| compound | space group | system | method | remark | result | experimental value |
|---|---|---|---|---|---|---|
| Lu2TaNbO8 | P2 | on the lattice of Gd2TaNbO8 | r²SCAN | - | photon energy at which the absorption coefficient reaches 10 μm⁻¹ 4.607 eV; reflectance at 589 nm 14.74 %; index of refraction n for 589 nm light 2.246; extinction coefficient κ (λ = 589 nm) 0.000; index of refraction n for 193 nm light 2.247; extinction coefficient κ (λ = 193 nm) 1.014 | - |
| copper zinc germanium sulfide | Ama2 | -2% biaxial strain in the (001) plane | r²SCAN | - | photon energy at which the absorption coefficient reaches 10 μm⁻¹ 1.795 eV; reflectance at 589 nm 27.36 %; index of refraction n for 589 nm light 3.040; extinction coefficient κ (λ = 589 nm) 0.646; index of refraction n for 193 nm light 2.694; extinction coefficient κ (λ = 193 nm) 1.620 | unstrained Cu2ZnGeS4 (I-4): refractive index 2.65 (at 886 nm, variable-angle spectroscopic ellipsometry) |
| SbP3 | R3 | - | HSE | - | photon energy at which the absorption coefficient reaches 10 μm⁻¹ 1.630 eV; reflectance at 589 nm 46.47 %; index of refraction n for 589 nm light 4.646; extinction coefficient κ (λ = 589 nm) 1.686; index of refraction n for 193 nm light 1.980; extinction coefficient κ (λ = 193 nm) 2.688 | - |
| Ge2Bi2S5 | P-3m1 | +1.2% biaxial strain in the (0001) plane | HSE | - | photon energy at which the absorption coefficient reaches 10 μm⁻¹ 1.747 eV; reflectance at 589 nm 49.72 %; index of refraction n for 589 nm light 5.542; extinction coefficient κ (λ = 589 nm) 1.137; index of refraction n for 193 nm light 0.787; extinction coefficient κ (λ = 193 nm) 1.922 | - |
| BaHfSe3 | Amm2 | - | DFT-LDA | - | photon energy at which the absorption coefficient reaches 10 μm⁻¹ 1.368 eV; reflectance at 589 nm 37.07 %; index of refraction n for 589 nm light 3.698; extinction coefficient κ (λ = 589 nm) 1.197; index of refraction n for 193 nm light 2.171; extinction coefficient κ (λ = 193 nm) 1.596 | - |
| Rb2LiAlH6 | Fm-3m | - | LAK | - | photon energy at which the absorption coefficient reaches 10 μm⁻¹ 5.506 eV; reflectance at 589 nm 9.034 %; index of refraction n for 589 nm light 1.859; extinction coefficient κ (λ = 589 nm) 0.000; index of refraction n for 193 nm light 2.439; extinction coefficient κ (λ = 193 nm) 1.550 | - |
| BaSrAgBi | F-43m | - | r²SCAN | - | photon energy at which the absorption coefficient reaches 10 μm⁻¹ 0.713 eV; reflectance at 589 nm 33.01 %; index of refraction n for 589 nm light 3.264; extinction coefficient κ (λ = 589 nm) 1.143; index of refraction n for 193 nm light 0.834; extinction coefficient κ (λ = 193 nm) 1.425 | - |
| Sr8SnPbO12 | R-3 | -2% uniaxial strain along [11-20] | r²SCAN | - | photon energy at which the absorption coefficient reaches 10 μm⁻¹ 3.575 eV; reflectance at 589 nm 11.72 %; index of refraction n for 589 nm light 2.041; extinction coefficient κ (λ = 589 nm) 0.000; index of refraction n for 193 nm light 2.148; extinction coefficient κ (λ = 193 nm) 0.946 | - |
| Zn2Cd2S2SeTe | Ama2 | - | PBE0 | - | photon energy at which the absorption coefficient reaches 10 μm⁻¹ 3.803 eV; reflectance at 589 nm 18.49 %; index of refraction n for 589 nm light 2.509; extinction coefficient κ (λ = 589 nm) 0.022; index of refraction n for 193 nm light 2.964; extinction coefficient κ (λ = 193 nm) 1.653 | - |
| cubic double perovskite strontium aluminum tantalate | - | - | r²SCAN | - | photon energy at which the absorption coefficient reaches 10 μm⁻¹ 4.910 eV; reflectance at 589 nm 12.63 %; index of refraction n for 589 nm light 2.103; extinction coefficient κ (λ = 589 nm) 0.000; index of refraction n for 193 nm light 1.562; extinction coefficient κ (λ = 193 nm) 0.832 | - |
| AgGaSO | P1 | P1 order with 55% unlike pairs | TASK | doubtful: a label or description may not fit the structure that was computed | photon energy at which the absorption coefficient reaches 10 μm⁻¹ 3.735 eV; reflectance at 589 nm 15.34 %; index of refraction n for 589 nm light 2.287; extinction coefficient κ (λ = 589 nm) 0.001; index of refraction n for 193 nm light 2.313; extinction coefficient κ (λ = 193 nm) 0.981 | - |
| InSeO3H | P-1 | - | MGGAC | - | photon energy at which the absorption coefficient reaches 10 μm⁻¹ 4.419 eV; reflectance at 589 nm 11.08 %; index of refraction n for 589 nm light 1.998; extinction coefficient κ (λ = 589 nm) 0.000; index of refraction n for 193 nm light 2.300; extinction coefficient κ (λ = 193 nm) 0.902 | - |
| cinnabar-type mercury selenide | - | +1.2% shear strain between [11-20] and [1-100] | HSE06+D3(BJ) | - | photon energy at which the absorption coefficient reaches 10 μm⁻¹ 2.662 eV; reflectance at 589 nm 31.43 %; index of refraction n for 589 nm light 3.546; extinction coefficient κ (λ = 589 nm) 0.133; index of refraction n for 193 nm light 1.230; extinction coefficient κ (λ = 193 nm) 2.066 | unstrained HgSe (F-43m): refractive index 3.46 (at 589 nm) |
| Ge2Sn2STe3 | P4mm | - | LAK | - | photon energy at which the absorption coefficient reaches 10 μm⁻¹ 0.966 eV; reflectance at 589 nm 59.05 %; index of refraction n for 589 nm light 3.055; index of refraction n for 193 nm light 0.929; extinction coefficient κ (λ = 193 nm) 1.667 | - |
| magnesium boron nitride | P4/mmm | +2% biaxial strain in the (001) plane | HSE | - | photon energy at which the absorption coefficient reaches 10 μm⁻¹ 4.604 eV; reflectance at 589 nm 12.45 %; index of refraction n for 589 nm light 2.090; extinction coefficient κ (λ = 589 nm) 0.032; index of refraction n for 193 nm light 2.370; extinction coefficient κ (λ = 193 nm) 0.522 | - |
| LiBiO2 | P63/mmc | - | r²SCAN | - | photon energy at which the absorption coefficient reaches 10 μm⁻¹ 2.873 eV; reflectance at 589 nm 17.77 %; index of refraction n for 589 nm light 2.458; extinction coefficient κ (λ = 589 nm) 0.000; index of refraction n for 193 nm light 1.619; extinction coefficient κ (λ = 193 nm) 1.531 | - |
| ScInS3 | Cmc21 | - | HSE06+D3(BJ) | - | photon energy at which the absorption coefficient reaches 10 μm⁻¹ 3.532 eV; reflectance at 589 nm 20.03 %; index of refraction n for 589 nm light 2.620; extinction coefficient κ (λ = 589 nm) 0.000; index of refraction n for 193 nm light 2.059; extinction coefficient κ (λ = 193 nm) 1.742 | - |
| Cu2ZnSiTe4 | Fmm2 | - | PBE0 | - | photon energy at which the absorption coefficient reaches 10 μm⁻¹ 2.430 eV; reflectance at 589 nm 30.15 %; index of refraction n for 589 nm light 3.425; extinction coefficient κ (λ = 589 nm) 0.185; index of refraction n for 193 nm light 2.259; extinction coefficient κ (λ = 193 nm) 2.172 | - |
| FrLiHgS2 | I-4m2 | - | HSE | - | photon energy at which the absorption coefficient reaches 10 μm⁻¹ 3.272 eV; reflectance at 589 nm 17.22 %; index of refraction n for 589 nm light 2.419; extinction coefficient κ (λ = 589 nm) 0.014; index of refraction n for 193 nm light 2.611; extinction coefficient κ (λ = 193 nm) 1.056 | - |
| wolframite-type nickel molybdate | - | - | GGA-PBEsol | - | photon energy at which the absorption coefficient reaches 10 μm⁻¹ 1.414 eV; reflectance at 589 nm 38.85 %; index of refraction n for 589 nm light 3.802; extinction coefficient κ (λ = 589 nm) 1.345; index of refraction n for 193 nm light 1.611; extinction coefficient κ (λ = 193 nm) 1.339 | - |
| Cd5HgSTe5 | Pmm2 | - | GGA-PBEsol | - | photon energy at which the absorption coefficient reaches 10 μm⁻¹ 1.868 eV; reflectance at 589 nm 32.84 %; index of refraction n for 589 nm light 3.488; extinction coefficient κ (λ = 589 nm) 0.795; index of refraction n for 193 nm light 1.274; extinction coefficient κ (λ = 193 nm) 2.245 | - |
| CuSiAsS | R3m | - | r²SCAN | - | photon energy at which the absorption coefficient reaches 10 μm⁻¹ 1.965 eV; reflectance at 589 nm 31.77 %; index of refraction n for 589 nm light 3.506; extinction coefficient κ (λ = 589 nm) 0.498; index of refraction n for 193 nm light 2.022; extinction coefficient κ (λ = 193 nm) 2.212 | - |
| HfOI2 | R3m | at 1.5 GPa | TASK | - | photon energy at which the absorption coefficient reaches 10 μm⁻¹ 3.483 eV; reflectance at 589 nm 21.10 %; index of refraction n for 589 nm light 2.685; extinction coefficient κ (λ = 589 nm) 0.180; index of refraction n for 193 nm light 2.163; extinction coefficient κ (λ = 193 nm) 1.359 | - |
| MgC2 | P42/mnm | - | MGGAC | - | photon energy at which the absorption coefficient reaches 10 μm⁻¹ 5.309 eV; reflectance at 589 nm 12.04 %; index of refraction n for 589 nm light 2.063; extinction coefficient κ (λ = 589 nm) 0.000; index of refraction n for 193 nm light 2.683; extinction coefficient κ (λ = 193 nm) 0.901 | - |
| AgInTe2 | Pca21 | - | HLE17 | - | photon energy at which the absorption coefficient reaches 10 μm⁻¹ 1.469 eV; reflectance at 589 nm 26.76 %; index of refraction n for 589 nm light 2.772; extinction coefficient κ (λ = 589 nm) 0.954; index of refraction n for 193 nm light 1.679; extinction coefficient κ (λ = 193 nm) 1.887 | AgInTe2 (chalcopyrite, I-42d): refractive index 3.4 |
| LaTaN2O | Fmmm | started as C2/m | GGA-PBEsol | - | photon energy at which the absorption coefficient reaches 10 μm⁻¹ 1.485 eV; reflectance at 589 nm 33.45 %; index of refraction n for 589 nm light 3.489; extinction coefficient κ (λ = 589 nm) 0.907; index of refraction n for 193 nm light 2.417; extinction coefficient κ (λ = 193 nm) 1.255 | - |
| Na2AlH5 | P4/mmm | - | DFT-LDA | - | photon energy at which the absorption coefficient reaches 10 μm⁻¹ 4.701 eV; reflectance at 589 nm 10.51 %; index of refraction n for 589 nm light 1.959; extinction coefficient κ (λ = 589 nm) 0.002; index of refraction n for 193 nm light 2.389; extinction coefficient κ (λ = 193 nm) 1.709 | - |
| Ag3GeF7 | R3m | - | HSE | - | photon energy at which the absorption coefficient reaches 10 μm⁻¹ 4.373 eV; reflectance at 589 nm 6.589 %; index of refraction n for 589 nm light 1.691; extinction coefficient κ (λ = 589 nm) 0.000; index of refraction n for 193 nm light 1.647; extinction coefficient κ (λ = 193 nm) 0.474 | - |
| In2CaF4 | I4/mmm | - | HSE | - | photon energy at which the absorption coefficient reaches 10 μm⁻¹ 2.797 eV; reflectance at 589 nm 21.06 %; index of refraction n for 589 nm light 2.696; extinction coefficient κ (λ = 589 nm) 0.000; index of refraction n for 193 nm light 1.084; extinction coefficient κ (λ = 193 nm) 0.962 | - |
| tantalum pentoxide | C2/m | - | HSE | - | photon energy at which the absorption coefficient reaches 10 μm⁻¹ 5.222 eV; reflectance at 589 nm 8.607 %; index of refraction n for 589 nm light 1.830; extinction coefficient κ (λ = 589 nm) 0.000; index of refraction n for 193 nm light 2.079; extinction coefficient κ (λ = 193 nm) 0.580 | Ta2O5 (phase not stated): refractive index 2.28 (at 400 nm) |
| Ba3In2O6 | I4/mmm | -2.4% biaxial strain in the (001) plane, other dimensions held | SCAN0 | - | photon energy at which the absorption coefficient reaches 10 μm⁻¹ 4.198 eV; index of refraction n for 589 nm light 1.927; extinction coefficient κ (λ = 589 nm) 0.000; index of refraction n for 193 nm light 2.216; extinction coefficient κ (λ = 193 nm) 0.310 | - |
| SbGaO3 | Pnma | on the lattice of SbInO3 | HSE | - | photon energy at which the absorption coefficient reaches 10 μm⁻¹ 3.652 eV; reflectance at 589 nm 16.25 %; index of refraction n for 589 nm light 2.351; extinction coefficient κ (λ = 589 nm) 0.000; index of refraction n for 193 nm light 2.381; extinction coefficient κ (λ = 193 nm) 0.911 | - |